First-principles data

- InGa3Al2P6 [Cm]: DFT-PBE a-axis lattice constant 20.51 Å, b-axis lattice constant 3.944 Å, cell parameter along the c axis 6.832 Å, crystal density 3.592 g/cm^3, mean nearest-neighbour distance 2.392 Å, β (conventional cell) 109.4 degrees
- SrFePt [Imma], +1.2% uniaxial deformation along [100]: DFT-PBEsol a-axis lattice constant 5.205 Å, b-axis lattice constant 5.665 Å, cell parameter along the c axis 7.590 Å, crystal density 10.05 g/cm^3, mean nearest-neighbour distance 2.805 Å, minimum first-shell distance around Sr 3.111 Å
- GeC3O8 [C2]: DFT-r2SCAN a-axis lattice constant 5.920 Å, b-axis lattice constant 5.906 Å, cell parameter along the c axis 6.081 Å, crystal density 3.697 g/cm^3, mean nearest-neighbour distance 1.405 Å, β (conventional cell) 90.08 degrees
- HfTiC2 [P4/mmm]: DFT-PBEsol a-axis lattice constant 3.164 Å, cell parameter along the c axis 4.459 Å, crystal density 9.315 g/cm^3, mean nearest-neighbour distance 2.229 Å
- K2MnS2 [Ibam], +1.6% uniaxial deformation along [100]: DFT-PBEsol a-axis lattice constant 6.896 Å, b-axis lattice constant 12.43 Å, cell parameter along the c axis 6.148 Å, crystal density 2.486 g/cm^3, mean nearest-neighbour distance 2.696 Å, minimum first-shell distance around S 2.407 Å; vs lab value: K2MnS2 (Ibam): a = 6.932, b = 12.636, c = 6.179 Å (diffraction, on the paper's own axes)
- InGaAlN3 [Cc], +1.6% uniaxial deformation along [010]: DFT-PBE a-axis lattice constant 9.884 Å, b-axis lattice constant 5.811 Å, cell parameter along the c axis 5.312 Å, crystal density 5.521 g/cm^3, mean nearest-neighbour distance 1.967 Å, minimum first-shell distance around Ga 1.978 Å
- Fe2Co3Pt [Cmmm], -1.6% biaxial strain in the (100) plane: DFT-PBEsol a-axis lattice constant 4.148 Å, b-axis lattice constant 11.97 Å, cell parameter along the c axis 2.758 Å, crystal density 11.73 g/cm^3, mean nearest-neighbour distance 2.376 Å, minimum first-shell distance around Pt 2.491 Å
- Fe2Co3Ni3 [P-4m2]: DFT-PBEsol a-axis lattice constant 3.505 Å, cell parameter along the c axis 6.896 Å, crystal density 9.106 g/cm^3, mean nearest-neighbour distance 2.451 Å
- Co2Pt3Si10 [I4/mmm], under 6 GPa: DFT-r2SCAN a-axis lattice constant 3.813 Å, cell parameter along the c axis 28.87 Å, crystal density 7.785 g/cm^3, mean nearest-neighbour distance 2.348 Å, minimum first-shell distance around Si 2.289 Å, maximum first-shell bond length around silicon 2.696 Å
- K2HgO2 [I4/mmm]: DFT-PBE a-axis lattice constant 3.997 Å, cell parameter along the c axis 14.14 Å, crystal density 4.568 g/cm^3, mean nearest-neighbour distance 2.273 Å; vs lab value: a = 3.928, c = 13.88 Å (diffraction)
- WMoN2 [P-3m1]: DFT-PBE a-axis lattice constant 2.856 Å, cell parameter along the c axis 5.754 Å, crystal density 12.57 g/cm^3, mean nearest-neighbour distance 2.186 Å, minimum first-shell distance around Mo 2.194 Å, maximum first-shell bond length around molybdenum 2.194 Å
- Na2FCl [P4/mmm]: DFT-PBEsol a-axis lattice constant 3.710 Å, cell parameter along the c axis 5.213 Å, crystal density 2.323 g/cm^3, mean nearest-neighbour distance 2.607 Å
- B2 RuAl: DFT-r2SCAN a-axis lattice constant 2.982 Å, crystal density 8.019 g/cm^3, mean nearest-neighbour distance 2.583 Å, minimum first-shell distance around Ru 2.583 Å, maximum first-shell bond length around ruthenium 2.583 Å; vs lab value: a = 2.992 Å (quoted from Fleischer et al.), density 7.95 g/cm³ (B2)
- Co2GaAl [P4/mmm], -1% biaxial strain in the (110) plane: DFT-PBE a-axis lattice constant 2.871 Å, cell parameter along the c axis 5.684 Å, crystal density 7.606 g/cm^3, mean nearest-neighbour distance 2.462 Å, minimum first-shell distance around Co 2.460 Å, maximum first-shell bond length around cobalt 2.496 Å
- Ag2CuSn [P3m1], under 10 GPa: DFT-r2SCAN a-axis lattice constant 2.961 Å, cell parameter along the c axis 8.704 Å, crystal density 9.997 g/cm^3, mean nearest-neighbour distance 2.683 Å, minimum first-shell distance around Sn 2.687 Å, maximum first-shell bond length around tin 2.961 Å
- Sr2Zn3As2O2 [I4/mmm]: DFT-PBEsol a-axis lattice constant 4.061 Å, cell parameter along the c axis 18.66 Å, crystal density 5.972 g/cm^3, mean nearest-neighbour distance 2.381 Å; vs lab value: a = 4.095 Å
- CdZn4Se5 [I-4m2]: DFT-PBEsol a-axis lattice constant 4.038 Å, cell parameter along the c axis 28.80 Å, crystal density 5.436 g/cm^3, mean nearest-neighbour distance 2.464 Å
- ZrMnAuIn [P4mm], +2% (110) biaxial strain: DFT-PBE a-axis lattice constant 3.472 Å, cell parameter along the c axis 6.543 Å, crystal density 9.648 g/cm^3, mean nearest-neighbour distance 2.871 Å, minimum first-shell distance around In 2.926 Å, maximum first-shell bond length around indium 3.472 Å
- PbO [Pmn2_1], +1.5% (010) biaxial strain: rev-vdW-DF2 a-axis lattice constant 3.581 Å, b-axis lattice constant 5.996 Å, cell parameter along the c axis 3.624 Å, crystal density 9.527 g/cm^3, mean nearest-neighbour distance 2.248 Å, minimum first-shell distance around O 2.248 Å; vs lab value: unstrained PbO (phase not stated): density 9.5 g/cm³ (given as relative density)
- WSSe [P-6m2], +1% biaxial strain in the (0001) plane: PBE+D3(BJ) a-axis lattice constant 3.245 Å, cell parameter along the c axis 12.41 Å, crystal density 8.656 g/cm^3, mean nearest-neighbour distance 2.478 Å, minimum first-shell distance around Se 2.528 Å, maximum first-shell bond length around selenium 2.528 Å
- CuTlSe2 [I-42d], +0.75% (001) biaxial strain: DFT-PBEsol a-axis lattice constant 5.886 Å, cell parameter along the c axis 11.66 Å, crystal density 7.003 g/cm^3, mean nearest-neighbour distance 2.472 Å, minimum first-shell distance around Tl 2.707 Å, maximum first-shell bond length around thallium 2.707 Å; vs lab value: unstrained CuTlSe2 (chalcopyrite, L.T., I-42d): a = 5.844, c = 11.65 Å (298 K), density 7.11 g/cm³
- A-Nd2O3, +1% (0001) biaxial strain: DFT-PBEsol a-axis lattice constant 3.790 Å, cell parameter along the c axis 5.848 Å, crystal density 7.679 g/cm^3, mean nearest-neighbour distance 2.345 Å, minimum first-shell distance around O 2.278 Å, maximum first-shell bond length around oxygen 2.613 Å; vs lab value: unstrained Nd2O3 (P-3m1): a = 3.82, c = 5.98 Å (powder X-ray diffraction), density 7.24 g/cm³ (293 K)
- WHfSi2O8 [Imm2]: DFT-r2SCAN a-axis lattice constant 6.223 Å, b-axis lattice constant 6.243 Å, cell parameter along the c axis 6.033 Å, crystal density 7.743 g/cm^3, mean nearest-neighbour distance 1.797 Å, minimum first-shell distance around Hf 1.981 Å
- SiCO4 [Cmmm], under 5 GPa: DFT (LDA) a-axis lattice constant 5.745 Å, b-axis lattice constant 5.781 Å, crystal density 4.262 g/cm^3, volume change -3.560 %